DFT results

Q: What does vdW-DF give for Lu$_{2}$Si$_{2}$O$_{7}$ (space group C2/m)?
A: The volume is 13.2 Å³ per atom.
As measured, Lu2Si2O7 (C2/m) has a volume of 12.51 Å³/atom (293 K, diffraction).

Task: estimate the DFT-LDA result for La$_{2}$Ge$_{2}$Se (space group R$\bar{3}$m).
Answer: volume 24.4 Å³ per atom

Q: What does rVV10 give for Sb$_{3}$ScSe$_{2}$S$_{2}$Te$_{2}$ (space group Cm)?
A: The formation energy is -0.62 eV per atom.

Q: What does HSE06 hybrid DFT give for SnGeSi$_{4}$ (space group P3m1) (+1.6% uniaxial strain along [0001])?
A: The energy relative to the unstrained cell is 2.944 meV/atom and the uniaxial stress, positive in tension is 2.571 GPa.

Task: estimate the r2SCAN meta-GGA result for ordered Mn$_{2}$In$_{0.5}$Al$_{0.5}$ (space group Cmmm).
Answer: density 7.949 g/cm³, mean distance to the nearest neighbour 2.432 Å, lattice constant a 3.921 Å, lattice constant b 9.839 Å, lattice constant c 3.916 Å and mean distance from the In site to its 14 nearest neighbours 2.771 Å

Task: estimate the PET-OMat-S (machine-learned potential) result for ordered Sn$_{0.25}$Ge$_{0.625}$Si$_{0.125}$ (space group P3m1) (-1.5% uniaxial strain along [0001]).
Answer: energy relative to the unstrained cell 2.065 meV/atom and uniaxial stress, positive in tension -1.669 GPa

Q: What does DD-RSH-CAM give for BeCdGeS3O (space group P1, no. 1) (under biaxial strain of +2% in the (010) plane, other dimensions fixed)?
A: The calculated band gap is 3.40 eV.

Task: estimate the DFT-LDA result for PdNi$_{2}$Se$_{4}$ (space group Cmmm).
Answer: density of states within about 0.4 eV of the Fermi level 0.713 states/eV per atom

Task: estimate the r2SCAN meta-GGA result for HgZn2SeTe2 (space group Imm2) (+0.5% uniaxial strain along [010]).
Answer: lowest optical phonon at the zone centre (negative if imaginary) 26.97 cm⁻¹

Task: estimate the MACE-MPA-0 (machine-learned potential) result for SrBa$_{2}$O$_{3}$ (space group Cmcm).
Answer: volume 20.3 Å³ per atom

Q: What does r2SCAN meta-GGA give for Al$_{3}$InAs$_{2}$SbP (space group Pm) (on the lattice of InGa3As2SbP)?
A: The mean distance to the nearest neighbour is 2.470 Å and the mean distance from the Al site to its 4 nearest neighbours is 2.509 Å.

Task: estimate the rev-vdW-DF2 result for Sn$_{3}$Te$_{5}$Se (space group R3) (remark: doubtful: it includes the strain energy of another functional's geometry).
Answer: formation energy -0.15 eV per atom

Task: estimate the HSE06 hybrid DFT result for Mg2AlIn3Se8 (space group R-3m).
Answer: hole mass (harmonic mean over directions) 0.584 m_e and energy of mixing from MgAl2Se4 and MgIn2Se4 in the Fd-3m structure 10.59 meV/atom

Task: estimate the optB88-vdW result for Cd2PtAg (space group P4/mmm) (on the lattice of Mg2PtAg) (remark: doubtful).
Answer: mean Fermi velocity 7.886 10⁵ m/s

Q: What does DFT-LDA give for Al$_{4}$Ni$_{3}$Pt (space group Im$\bar{3}$m)?
A: The volume is 12.2 Å³ per atom.

Q: What does r2SCAN meta-GGA give for InBNP (space group R3m) (at 5 GPa)?
A: The lowest optical phonon at the zone centre (negative if imaginary) is 145.2 cm⁻¹.